DFT results

compound; space group; case; functional; remark; net magnetic moment μ [Bohr magnetons per atom]; measured
Mn2As; P4/nmm; +2% uniaxial strain along [100]; PBEsol; -; 1.6; -
Pt₇Mn; I4/mmm; -; PBEsol; -; 0.0; -
Bi₃Mn₆SeS₂; C2/m; -; r²SCAN; -; 2.2; -
Mn₆Ta₃Zr₂Hf; Cmmm; -; optB86b-vdW; -; 0.1; -
FeBiB₂O₆; R3̄; in the unit cell of YFeB₂O₆; PBEsol+SOC; -; 0.5; -
RhMn; Pmma; -; PBEsol; -; 0.0; -
VPtS3Te; P3m1; on the lattice of SnPtS3Te; r2SCAN+rVV10; -; 0.2; -
MnCo3Ga4; P4/mmm; +3% uniaxial strain along [001], other dimensions held; HISS; -; 1.1; -
NiCo₂Ti; P4/mmm; -; r²SCAN; doubtful; 0.5; -
CoFeTiSi; F4̄3m; -0.75% (001) biaxial strain; WC; -; 0.2; unstrained CoFeTiSi (F-43m): saturation moment per atom = 0.3108 μB (magnetometry)
D022-GaMn₃; I4/mmm; -; TASK; -; 0.9; saturation moment per atom = 0.26 μB (D022)
NiZn₅O₆; C2/m; -; WC; -; 0.2; -
InCoSc₂; P4/mmm; -1.5% (100) biaxial strain; r²SCAN; -; 0.2; -
SnV; R3̄m; in the unit cell of SiSn; LDA+SOC; -; 0.7; -
Mg2V2I3Br5; Cm; -; LDA; not the ground state; 0.5; -
V₃Nb₂HfN₆; P312; -; LDA; -; 0.0; -
FePt5; Cmmm; -; r²SCAN; -; 0.9; -
NiCo₃Rh₂; C2/m; -; HSE06; -; 1.5; -
TiV2CN2; P3m1; -; HSE06; -; 0.3; -
CrZr₅; P4/mmm; -; r²SCAN; -; 0.4; -
VRhSb; F-43m; at 2.5 GPa; SCAN; -; 0.3; -
InNi₃; Pm3̄m; uniaxial strain ε = +2% along [110]; r2SCAN+rVV10; -; 0.2; -
theta-MnN; I4/mmm; +2.4% biaxial strain in the (001) plane; rev-vdW-DF2+SOC; -; 0.0; -
Co₃Si₂; R3̄m; -; r2SCAN+rVV10; -; 0.3; -